{"compound": "orthorhombic Ba₂GdInSe₅", "space_group": "Cmc2₁, orthorhombic", "method": "r2SCAN+rVV10", "heat of formation [eV/atom]": -1.92}
{"compound": "wurtzite MgTe", "expt.": "volume = 33.00 Å³/atom (diffraction)", "method": "optB86b-vdW", "atomic volume [Å3/atom]": 33.9}